Computed values

crystal, symmetry, system, theory, remark, result, experiment
Hf4PtCd, -, "(100) film, about 12 Å thick ({001} on the underlying tetragonal axes), with Ta for the outermost Hf", r2SCAN meta-GGA, -, work function 4.0 eV, -
nickel thallium selenide (Ni2TlSe2), I4/mmm, -, GGA-PBE, -, volume 21 Å³/atom, volume = 20.04 Å³/atom (diffraction)
Li-Au compound LiAu3, -, "(111)-oriented slab, ca. 9 Å thick, outermost gold exchanged for palladium", DFT-LDA, -, density of states within about 0.2 eV of the Fermi level 0.376 states/eV per atom, -
Cd2Zn2Te3Se, R3m, -, DFT-LDA, -, formation energy -0.4 eV/atom, -
Ca3GeS, Pm-3m, -, SevenNet-0 (machine-learned potential), -, longitudinal speed of sound in a polycrystal 5.742 km/s; transverse speed of sound in a polycrystal 3.090 km/s; elastic Debye temperature 333.7 K, -
CdHgSeTe, R3m, "(11-20) surface plane, 6.7 Å thick film", HSE06 hybrid DFT, -, electron affinity 4.1 eV, -
2H-SiC, P63mc, "N atom occupying a C lattice site, 5.56% N-doped", GFN1-xTB (tight binding), -, calculated widest gap near the Fermi level 2.582 eV; calculated gap between filled and empty levels 0.000 eV, "undoped SiC (2H, P63mc): band gap = 3.3 eV"
gallium aluminum antimonide (GaAlSb2), P3m1, "(11-20) surface plane, 8.8 Å thick film", PBE0@PBE, -, electron affinity 3.5 eV, -
WPtNi, Imm2, "(010) surface, 9.4 Å film", GGA-PBE, doubtful: it includes the strain energy of another functional's geometry, surface energy 3.0 J/m2, -
TiTaSi4, C2, "Ge substituting for Si (site 1 of 4), 1 in 20", r2SCAN meta-GGA, -, density of states within about 0.4 eV of the Fermi level 0.393 states/eV per atom, -
Ti-Ni-Cu compound TiNiCu, I4mm, "(110) surface plane, 11.1 Å thick film", GGA-PBE, -, work function 4.5 eV, -
SrCdSbF, P4/nmm, -, PET-MAD-S 1.6 (machine-learned potential), -, formation energy -2.0 eV/atom, -
CrSiTe3, R-3, "sheet, 1 layer", vdW-DF-cx, -, mean electron effective mass 0.62 m_e, -
Na3SbS4, I-43m, -, DFT-LDA, -, calculated smallest direct gap 1.813 eV, -
Mo3ReS7Te, P3m1, "neutral interstitial F atom, 36-atom cell, μ_i = μ_i(pure element)", PET-MAD-S 1.6 (machine-learned potential), doubtful: it includes the strain energy of another functional's geometry, formation energy -2.3 eV, -
indium gallium selenide (InGaSe3), R3c, "(11-20) surface plane, 13.6 Å thick film", GGA-PBE, -, mean distance to the nearest neighbour 2.458 Å; distance between the film's outermost nuclei 13.76 Å; shortest distance between two atoms 2.361 Å, -
Ag-Pb compound AgPb, Pm-3m, -, r2SCAN meta-GGA, -, density of states within about 0.2 eV of the Fermi level 0.348 states/eV per atom; mean Fermi velocity 11.39 10⁵ m/s, -
strontium silicide (Sr2Si), Pnma, "(010) surface plane, 10.2 Å thick film", RPBE, -, electron affinity 1.0 eV, -
HfWCo2Si2, Pmc21, "(010) surface, 21.2 Å film", AM05, -, density of states within about 0.2 eV of the Fermi level 0.602 states/eV per atom, -
CdI2-type MgBr2, P-3m1, "2D sheet, N = 4 layers", PBE+D2, -, ionization energy 7.3 eV, -
gold oxide (Au2O3), Fdd2, "(010) surface plane, 13.0 Å thick film", SevenNet-l3i5 (machine-learned potential), -, surface energy 0.8 J/m2, -
α-PtO2, P-3m1, -, PBE0@PBE, -, calculated band gap 3.5 eV, "PtO2 (P-3m1): band gap = 1.3 eV (film, optical)"
potassium iron arsenide (KFe2As2), I4/mmm, "(101) surface plane, 3.6 Å thick film", GGA-PBEsol, -, work function 4.4 eV, -
In3Al2NAs4, R3m, "(010) surface plane, 8.1 Å thick film", GGA-PBEsol, -, calculated band gap 0.8 eV, -
indium gallium arsenide (InGa5As6), P1, "neutral vacancy on the Ga sublattice (site 4 of 5), supercell of 24 atoms", PBE+D3, doubtful, net spin moment of the cell 0.384 μB; largest spin moment on one atom 0.054 μB, -
Cu3Sn, P63/mmc, "(0001) surface, 6.4 Å film", r2SCAN meta-GGA, -, surface energy 1.1 J/m2, -
alpha-Al2O3, R-3c, "(0001) surface, 8.7 Å film", GGA-PBEsol, doubtful: it includes the strain energy of another functional's geometry, surface energy 1.7 J/m2, "Al2O3 (R-3c): mean surface energy = 1 J/m² (from equilibrium with liquid nickel, sessile drop)"
C49 TiSi2, Cmcm, "Ga atom occupying a Si lattice site (8-fold site), 4.17% Ga-doped, under +1.5% (010) epitaxial strain", GGA-PBE, -, density of states within about 0.4 eV of the Fermi level 0.298 states/eV per atom, -
Cd2SSe, P4/mmm, "(110) surface plane, 8.2 Å thick film", MACE-MPA-0 (machine-learned potential), -, surface energy 0.2 J/m2, -
Hf-Ti-Ga compound Hf3Ti2Ga3, P63/mcm, "neutral Ti-on-Ga antisite, supercell of 32 atoms", AM05, "doubtful: the average over energy may be far from the value at the Fermi level itself, and can even change the other way", density of states within about 0.4 eV of the Fermi level 0.907 states/eV per atom, -
cobalt nickel silicide (Co2NiSi6), P-3m1, "(10-10) surface plane, 13.0 Å thick film", GGA-PBEsol, -, work function 4.9 eV, -
palladium arsenide (PdAs2), -, "(001)-oriented slab, ca. 9 Å thick, outermost arsenic exchanged for bismuth", rVV10, -, density of states within about 0.2 eV of the Fermi level 0.508 states/eV per atom, -